Computed values

compound, symmetry, system, theory, result, experimental value
Ga2In7N9OZn, #8, -, "r2SCAN with the gap of HSE06, with independent particles", film extinction coefficient at 193 nm 1.13; 193 nm refractive index (RI) of the film 2.33, -
NNbO, #29, -, HSE, calculated minimum direct energy gap 2.32 eV; calculated energy gap including spin-orbit interaction 2.32 eV, "NNbO (P21/c): optical gap = 2.1 eV (at an unstated temperature, on a film), band gap = 2.1 eV (film)"
HgPbZn10, #141, -, r²SCAN, ΔHf 0.04 eV per atom, -
Mg3B4O, R-3m, -, r²SCAN, G 123 GPa; E 292 GPa, -
emplectite BiCuS2, -, "temperature: 600, bands: hse06, carriers: electrons, doping: 19", "AMSET without the carriers' screening of phonons (r2SCAN's bands fitted to HSE06's, with spin-orbit coupling)", "μe (AMSET, 600 K) 10 cm2/V·s; AMSET electron mobility along the second-best axis at 600 K 7 cm2/V·s; POP share of the total electron scattering rate at 600 K (pure crystal) 91 %; inverse electron lifetime due to polar phonons in the impurity-free crystal at 600 K 167.3 per ps; AMSET-calculated mobility at 600 K for an electron concentration of 10¹⁹ cm⁻³ 10 cm2/V·s; electrical conductivity σ calculated with AMSET for 10¹⁹ cm⁻³ electron doping at 600 K 15 S/cm", -
F2MoO2, #63, -, r²SCAN, average volume per atom 13.3 A^3/atom, -
HfRu2Si, #225, "temperature: 900, bands: hse06, carriers: holes, doping: 19", perturbation theory (r2SCAN), high-frequency dielectric constant used as input to AMSET 26.5, -
C2Sc2Zn, #139, -, HSE, average volume per atom 13.9 A^3/atom, -
Al4As5Ga, #82, (210) surface, r²SCAN, surface energy 0.83 J/m^2, -
Nb3W, #51, (010) surface, r²SCAN, surface energy 2.52 J/m^2, -
CuCdAl3Sb4, P-43m, -, r2SCAN+rVV10, average volume per atom 27.4 A^3/atom, -
Cd5Mg3Se16, #1, "temperature: 600, bands: hse06, carriers: holes, doping: 19", "strained cells' levels (r2SCAN, without spin-orbit coupling)", hole deformation potential 1.2 eV, -